wurtzite Si0.5Ge0.5(10-10) surface [P6_3mc], 10.3 Å film, hydrogen-capped / GGA-PBE / distance between the slab's top and bottom atomic planes, not counting H: 7.886 angstrom / minimum pair distance r_min (H atoms omitted): 2.407 angstrom
magnesium metasilicate [R3c], neutral vacancy on the silicon sublattice (V_Si), 40-atom cell / GGA-PBEsol / total spin moment m_s of the cell: 4 Bohr magnetons / max. atomic spin moment m_s: 0.369 Bohr magnetons
ordered CdS0.5Se0.5(11-20) surface [P3m1], 6.3 Å film / r²SCAN / valence band maximum below the vacuum level: 6.2 eV
wurtzite InP [P63mc], (10-10) surface, 7.3 Å film / GGA-PBE / theoretical band gap E_g: 1.2 eV; vs experiment: InP (P63mc): band gap 1.42 eV (nanostructure, 300 K, photoluminescence)
Zn2GaAl3O8 [R-3m], neutral Zn vacancy, 28-atom cell, from the pure elements / PET-OMat-S (machine-learned potential) / formation energy E_f: 6.2 eV
NiAs-type NiTe [P63/mmc], (11-20) surface, 7.9 Å film / GGA-PBEsol / γ_surf: 0.6 J m-2
Ca2SeSO6 [Pmn2_1] / GGA-PBE / ΔE_f: -2.0 eV atom⁻¹
ordered W0.5Mo0.5(010) surface [Cmmm], 11.1 Å film / GGA-PBEsol / work function: 4.7 eV
yttrium oxide, (100) surface slab, about 11 Å thick / WC / electron affinity χ: 1.4 eV
In2Al2PAs3(010) surface [Cm], 10.2 Å film / HSE06@PBE / valence band maximum below the vacuum level: 5.5 eV
ordered Sn0.25Ge0.75Te [Pm-3m] / PET-MAD-S 1.6 (machine-learned potential) (remark: doubtful: the cell and its end members may not have kept one structure) / mixing enthalpy with respect to Fm-3m SnTe and Fm-3m GeTe: 23.92 meV per atom
Sc3AlGaN5 [Imm2] / PET-OMat-S (machine-learned potential) (remark: doubtful: the cell and its end members may not have kept one structure) / mixing enthalpy with respect to Immm Sc3Al2N5 and Immm Sc3Ga2N5: 3.421 meV per atom
FeB4 [Pnnm], Mn substituting for Fe, 1 in 8 / GGA-PBE / density of electronic states g(E) within roughly 0.4 eV on either side of the Fermi level: 0.322 states/eV per atom
ordered Zn0.5Cd0.5Te [R3m], neutral vacancy on the tellurium sublattice (V_Te) (next to 3 Cd and 1 Zn), 28-atom cell, from the pure elements / GGA-PBE / formation energy E_f: 2.0 eV
Ga2AlSb3 [Imm2] / PBEsol+D3(BJ) (remark: doubtful: it includes the strain energy of another functional's geometry) / ΔE_f: -0.1 eV atom⁻¹
Ag2CuSn(010) surface [P2_1/m], 4.6 Å film / GGA-PBE / γ_surf: 0.7 J m-2
B2NP [P3m1], neutral vacancy on the boron sublattice (V_B) (4-fold site), 36-atom cell / GGA-PBEsol / max. displacement of host atoms: 0.182 angstrom
ordered GaAs0.75P0.25 [P-43m] / GGA-PBEsol / cell length a: 5.603 angstrom
LiCoF4 [P2_1/c] / GGA-PBE (remark: not the ground state) / V/N: 11 A^3/atom; vs experiment: volume 10.65 Å³/atom (diffraction)
AlTaCSi [R3m], (11-20) surface, 4.6 Å film / revPBE / work function: 3.9 eV
3R-tungsten disulfide, ultrathin sheet, 3 layers / MACE-MPA-0+D3(BJ) (machine-learned potential) / cleavage energy E_cl: 0.5 J m-2
rhombohedral nickel subsulfide(0001) surface, 9.3 Å film / revPBE / density of electronic states g(E) within roughly 0.2 eV on either side of the Fermi level: 1.014 states/eV per atom
ordered Sn0.5Ge0.5Se [Pmc2_1], ultrathin sheet, 2 layers / rev-vdW-DF2 (remark: doubtful) / valence band maximum below the vacuum level: 4.9 eV
InBTeF4 [F-43m], neutral vacancy on the indium sublattice (V_In), 28-atom cell, from the pure elements / PW91 (remark: doubtful: it includes the strain energy of another functional's geometry) / formation energy E_f: 2.6 eV
molybdenum phosphide [P3m1], tellurium-for-phosphorus substitution (Te_P), under -0.8% of biaxial strain in the (0001) plane, 1 in 18 / GGA-PBEsol (remark: doubtful: it includes the strain energy of another functional's geometry) / substitution energy: 3.5 eV
Nb2SiC [P4/mmm] / GGA-PBE / frequency of the lowest Γ-point optical mode (negative values denote imaginary frequencies): -35.95 cm-1
cubic gallium antimonide(110) surface, 12.8 Å film / HSE / electron affinity χ: 3.8 eV; vs experiment: electron affinity 4.06 eV (single crystal, (110) face, photoelectric threshold minus gap)
Ga3Al2PSbAs3 [Cm] / GGA-PBE / ρ_calc: 4.383 g/cc / mean NN distance: 2.467 angstrom / cell length a: 21.27 angstrom / b-axis length: 4.096 angstrom / unit cell dimension c: 5.787 angstrom / β (conventional cell): 105.7 deg
CdHgSeTe [P3m1] / SevenNet-0 (machine-learned potential) / ΔE_f: -0.4 eV atom⁻¹
CdPb3O4 [P4mm], sheet, 2 layers / rev-vdW-DF2 (remark: doubtful) / valence band maximum below the vacuum level: 4.2 eV
γ′-Cu3Al(100) surface, 8.5 Å film / revPBE (remark: doubtful: it includes the strain energy of another functional's geometry) / γ_surf: 1.1 J m-2
orthorhombic strontium zirconate [Pnma] / GGA-PBEsol / cell length a: 5.816 angstrom / b-axis length: 8.163 angstrom / unit cell dimension c: 5.758 angstrom / ρ_calc: 5.512 g/cc / mean NN distance: 2.173 angstrom / minimum interatomic distance: 2.093 angstrom; vs experiment: a = 5.796, b = 5.817, c = 8.205 Å (orthorhombic perovskite, 295 K, Pbnm setting, powder XRD, on the paper's own axes), density 5.48 g/cm³